Computed values

Rh2BaGeAs (#107) (+3% biaxial strain in the (001) plane, other dimensions held) was studied in HSE06 hybrid DFT, where its calculated bandgap energy equals 0.00 eV.

Bi2Pt2Pd (#166) (+2% biaxial strain in the (0001) plane, other dimensions held) was studied in r2SCAN meta-GGA, where its lowest q = 0 optical phonon frequency ν_opt (minus sign if imaginary) equals 64.87 cm^-1.

Within SCAN, BiYO3 (#148) (at 2 GPa) is found to have a calculated direct gap Eg,dir of 2.923 eV. As measured, BiYO3 (defective fluorite-type cubic, Fm-3m) has a smallest direct gap of 3.6 eV (film, spectroscopic ellipsometry and optical transmission).

CuTi2B2 (#127) was studied in DFT (PBEsol) (remark: without LO-TO splitting), where its ω_max(Γ) equals 777 cm^-1.

CaHOF (#160) (+0.8% biaxial strain in the (0001) plane) was studied in HSE06 hybrid DFT, where its calculated direct gap Eg,dir equals 6.691 eV, its strain energy Es equals 0.731 meV atom⁻¹ and its mean in-plane normal stress in the tension-positive convention equals 1.029 GPa.

Within r2SCAN meta-GGA, ordered Si0.5Ge0.5 (#38) (on the lattice of SiSn) is found to have a lowest q = 0 optical phonon frequency ν_opt (minus sign if imaginary) of 85.75 cm^-1.

Within HSE06 hybrid DFT, Au4PdYb (#216) is found to have a volume of 19.6 Å^3/atom.

Within BLYP, Mo2GaInO8 (#164) (remark: without LO-TO splitting) is found to have an ω_max(Γ) of 937 cm^-1.

Within DFT (PBEsol), Ta2AlLuO8 (#44) (on the lattice of ScAlTa2O8) is found to have a calculated bandgap energy of 2.72 eV.

CdPdAu6 (I4/mmm) was studied in DFT-LDA, where its volume equals 16.6 Å^3/atom.

AlGaAu2O4 (#51) was studied in r2SCAN meta-GGA, where its volume equals 11.6 Å^3/atom.

Within DFT (PBEsol), ordered Ta0.25Nb0.75Mo (#47) is found to have a B0 of 237 GPa.

Within revTPSS, ordered Ga0.5Al0.5N (#129) (-0.8% biaxial strain in the (001) plane) is found to have a calculated direct gap Eg,dir of 2.494 eV.

Within DFT (PBEsol), SnAuMg2 (#123) is found to have a lowest q = 0 optical phonon frequency ν_opt (minus sign if imaginary) of 54.20 cm^-1, an ab-plane electron-phonon resistivity at 300 K of 7.067 uOhm cm, a phonon contribution to the c-axis resistivity at 300 K of 10.35 uOhm cm, an EPC constant λ of 0.533 and an electron mean free path λ (300 K) of 10.80 nm.

RhBaGe3 (#107) was studied in DFT (PBEsol), where its intrinsic resistivity at 300 K equals 24.4 uOhm cm.

Within DFT (PBEsol), TiCu (Pmma) is found to have a ν_VRH of 0.347, a longitudinal sound velocity vl (polycrystalline) of 5.515 km s⁻¹, a transverse wave speed cT in a polycrystalline solid of 2.671 km s⁻¹ and an elastic-constant Debye temperature TD of 373.8 K. As measured, Cu0.5Ti0.5 (alloy, amorphous) has a Debye temperature of 326 K (calorimetric, melt-spun ribbon, from low-temperature T^3 term, pulse calorimetry). As measured, TiCu (amorphous) has a Poisson's ratio of 0.36 (293 K).